| crystal | space group | case | theory | remark | bulk modulus B_0 [GPa] | lab value |
|---|---|---|---|---|---|---|
| BaSrRu2O6 | Amm2 | - | SevenNet-0 (machine-learned potential) | - | 136 | - |
| Ni | - | - | PBE | - | 197 | bulk modulus = 176 GPa (fcc, polycrystal) |
| Sn2SiGeO8 | Pmmm | - | rigid-ion Morse (force field) | - | 241 | - |
| HfTiN2 | P-6m2 | - | SevenNet-l3i5 (machine-learned potential) | - | 277 | - |
| BaLaAg10 | Pmmm | - | PET-MAD-S 1.6 (machine-learned potential) | - | 61 | - |
| cubic perovskite BaTiO3 | - | at 4 GPa, started as Pm-3m | SevenNet-0 (machine-learned potential) | - | 177 | BaTiO3 (cubic perovskite, Pm-3m) at ambient pressure: bulk modulus = 200 GPa |
| GeSi3O8 | C2/m | - | MACE-MPA-0 (machine-learned potential) | - | 261 | - |
| Fe | Fm-3m | - | PBEsol | - | 317 | Fe (bcc, Im-3m): bulk modulus = 173 GPa |
| Hg6SSe5 | R3 | on the lattice of Cd6SSe5 | PBEsol | - | 57 | - |
| Au | Fm-3m | - | PBE | - | 141 | bulk modulus = 173.2 GPa (298 K, isothermal) |
| YIn2Al2N5 | Cm | - | PET-OMAD-S+D3(BJ) (machine-learned potential) | - | 152 | - |
| Pt4Zn3Sn3 | P2/m | - | PET-OMAD-S (machine-learned potential) | - | 131 | - |
| H4NBr | P-43m | - | r2SCAN+rVV10 | - | 25 | H4NBr (cubic, Pm-3m): bulk modulus = 17.3 GPa (single crystal, 298 K) |
| L12 Pt3Al | - | - | PBEsol | - | 255 | - |
| W2SiN | P4/mmm | - | PET-OMat-S (machine-learned potential) | - | 232 | - |
| face-centered cubic Co | - | - | PBEsol | - | 244 | bulk modulus = 187 GPa (fcc) |
| BaHF | F-43m | - | LDA | - | 51 | - |
| Al2AsSb | P-4m2 | on the lattice of Ga2AsSb | PET-OMat-S (machine-learned potential) | - | 56 | - |
| WTiCSi | R3m | - | PET-MAD-S 1.6 (machine-learned potential) | - | 202 | - |
| In2Ga2P2SbAs | P1 | - | PET-MAD-S 1.6 (machine-learned potential) | - | 60 | - |
| diamond cubic Sn | - | - | LDA | - | 46 | bulk modulus = 43 GPa (diamond cubic (alpha)) |
| HfNb2 | Fd-3m | - | SevenNet-l3i5 (machine-learned potential) | - | 139 | - |
| cubic ScN | - | - | CHGNet 0.3.0 (machine-learned potential) | - | 171 | bulk modulus = 221 GPa (powder, synchrotron XRD in a diamond anvil cell to 53.9 GPa) |
| Mo | Im-3m | - | PBE | - | 259 | bulk modulus = 272.5 GPa (298 K, isothermal) |
| ZrTaAlC | P-3m1 | - | PET-OMat-S (machine-learned potential) | - | 144 | - |
| GaSc4InN6 | C2/m | - | PET-OMAD-S (machine-learned potential) | - | 203 | - |
| AlGa2P2As | Imm2 | - | GFN1-xTB (tight binding) | - | 65 | - |
| Na2MgZn | P6_3/mmc | - | LDA | - | 23 | - |
| RuPtNiSi6 | P3m1 | - | PET-OMat-S (machine-learned potential) | - | 147 | - |
| Ti4S2Se3Te3 | P3m1 | - | PBE+D3(BJ) | - | 38 | - |
| Sn2ZnS3 | P-3m1 | - | PET-OMAD-S (machine-learned potential) | - | 68 | - |
| Ta5O12 | C2 | - | CHGNet 0.3.0 (machine-learned potential) | doubtful: it relaxed to a cell whose proportions differ from the given one's by over 8% | 35 | - |